ScMg2Zr2 (space group I4/mmm) by r²SCAN -> magnetic moment 0.00 μB per atom
lithium nitridoborate (Li3BN2) (space group I4/mmm) by r2SCAN+rVV10 -> enthalpy of formation -0.81 eV per atom; vs lab value: Li3BN2 (P42/mnm): formation enthalpy -534.5 kJ/mol, or -0.9233 eV/atom (high-temperature oxide melt drop solution calorimetry)
LiMgVO4 (space group Cmcm) by HSE06 -> calculated Eg 5.06 eV; vs lab value: band gap 3.43 eV (powder, UV-Vis diffuse reflectance)
NaLaCdAs2 (space group Cmc21) by r2SCAN+rVV10 -> enthalpy of formation -0.99 eV per atom